DFT results

formula	symmetry	system	theory	remark	result	measured
rutile MgF2	P42/mnm	-	revPBE	without LO-TO splitting	top optical phonon 484 cm⁻¹	highest zone-centre phonon = 515 cm⁻¹ (polarized Raman scattering at room temperature)
GeSi5C6	P3m1	-	PET-MAD-S 1.6 (machine-learned potential)	-	volume 10.6 Å³ per atom	-
CrTaC₂	P4/mmm	-	DFT (r2SCAN)	-	volume 10.4 Å³ per atom	-
CdHgBr₂I₂	P4̄m2	-1.5% biaxial strain in the (001) plane	PBE+D3(BJ)	doubtful	mean electronic relative permittivity 5.001	-